First-principles data

When AgAsSe (space group #62) is calculated with PET-OMAD-S (machine-learned potential), the ΔEf is -0.01 eV per atom.
We ran r²SCAN on Mg2Rb2SnTe4 (space group #12) and found that its computed E_gap is 1.38 eV.
We ran PET-OMat-S+D3(BJ) (machine-learned potential) on IrRbSe2 (space group #166) and found that its lowest optical-branch frequency at the BZ center (negative for an imaginary mode) is 72.78 cm^-1.
When Mg6O7Zn (space group #71) is calculated with TASK, the computed E_gap is 5.43 eV.
We ran PBEsol on CuPt2Zn (space group #139) (remark: without LO-TO splitting) and found that its highest-frequency Γ mode without LO–TO splitting is 225 cm^-1.
Experiment gives O2SrZn (Pnma) at ambient pressure a volume of 13.90 Å³/atom (diffraction). When O2SrZn (space group #62) (P = 8 GPa) is calculated with r²SCAN, the cell volume per atom is 12.8 Å³/atom.
We ran SOGGA on monoclinic AlNbO4 (space group C2/m) and found that its computed E_gap is 3.56 eV.
We ran r²SCAN on CaCd2Te5Zn2 (space group #160) (+0.75% uniaxial strain parallel to [0001]) and found that its strain energy Es is 0.354 meV/atom and its σ (uniaxial, tension positive) is 0.446 GPa.